DFT results

In the lab, MnCo2Si (Fm-3m) shows an ordered moment of 3.6 μB (L21, for Mn). Within PBE, full-Heusler MnCo2Si is found to have a DOS near E_F (about ±0.2 eV) of 0.316 states/eV per atom, a Fermi velocity averaged over the Fermi surface of 5.000 10⁵ m/s, a spin polarization near the Fermi level of 99.86 % and a max. atomic spin moment m_s of 2.906 μ_B.
Within PBEsol, Ti5Nb (Pmm2, orthorhombic) (ε_biax = -3% in the (001) plane) is found to have a DOS near E_F (about ±0.2 eV) of 1.161 states/eV per atom, a total energy per atom referenced to zero strain of 25.30 meV per atom and an average in-plane stress (tensile positive) of -7.642 GPa.
In experiments on CdY (Pm-3m), the volume is 25.72 Å³/atom (diffraction). Within optB88-vdW, CsCl-type CdY is found to have an atomic volume of 26.3 Å³ per atom.
Within HSE06@PBE, a two-dimensional crystal of HfSSe (uniaxial strain ε_xx = +3.2%, x ∥ shortest lattice vector) is found to have a calculated VBM–CBM gap of 1.59 eV.
In experiments on unstrained GaP (F-43m), the refractive index is 3.45 (at 560 nm). In experiments on unstrained GaP (zincblende, F-43m), the electronic permittivity is 9.09 (300 K). Within PBEsol, wurtzite GaP (P63mc, hexagonal) (strained +1.8% in shear between [0001] and [11-20]) (remark: doubtful) is found to have a relative permittivity ε_r (electronic contribution, averaged over directions) of 10.40 and a long-wavelength index of refraction (isotropic average) of 3.224.
Within r2SCAN, Hf5ZrN6 (P2/m) (+2% biaxial strain in the (001) plane, other dimensions held) is found to have an average nearest-neighbor distance of 2.271 Å, a shortest Zr–neighbor distance in the first coordination shell of 2.341 Å and a longest Zr bond length in the first coordination shell of 2.347 Å.
Within rev-vdW-DF2, Ir3Ga (Pm-3m) is found to have a DOS near E_F (about ±0.2 eV) of 1.162 states/eV per atom, a Fermi velocity averaged over the Fermi surface of 2.915 10⁵ m/s, a Hill-averaged shear modulus G_H of 86.90 GPa, a polycrystalline Young's modulus (Hill) of 236.6 GPa, a second-order elastic constant C11 of 344.6 GPa and a second-order elastic constant C12 of 253.5 GPa.
Within rVV10, TaSnTe4 (P2/m) is found to have an atomic volume of 31.9 Å³ per atom.
Within HSE06@PBE, Rb2WO4 (Fd-3m) is found to have a calculated VBM–CBM gap of 5.96 eV.
GeSi5N8 (I-4, tetragonal) ((110) biaxial strain, ε_∥ = +2%, ε_⊥ = 0) was studied in PBEsol, where its electron band mass equals 0.64 mₑ.
CsBiO2 (R-3m, rhombohedral) was studied in MACE-MPA-0 (machine-learned potential), where its atomic volume equals 20.6 Å³ per atom.
Within HSE06, a two-dimensional crystal of ZrSnS2Se2 (remark: doubtful) is found to have an electron affinity χ of 6.08 eV.
CrTiMoN3 (P3m1, trigonal) (constrained to the CrTiZrN3 lattice) was studied in RPBE, where its magnetic moment per atom equals 0.45 μ_B/atom.
As measured, Si3N4 (amorphous) has a band gap of 5.0 eV (298 K). willemite-II Si3N4 (I-43d) was studied in PBE0@PBE, where its calculated VBM–CBM gap equals 6.20 eV.
Within rSCAN, β′-AuZn (remark: doubtful: it includes the strain energy of another functional's geometry) is found to have a ΔE (vs. P63/mmc phase) of -51.66 meV per atom.
When unstrained WN (P-6m2) is measured, the volume is 10.23 Å³/atom (diffraction). WN (P63/mmc, hexagonal) (ε_biax = -1.5% in the (0001) plane) was studied in PBE, where its atomic volume equals 10.0 Å³ per atom.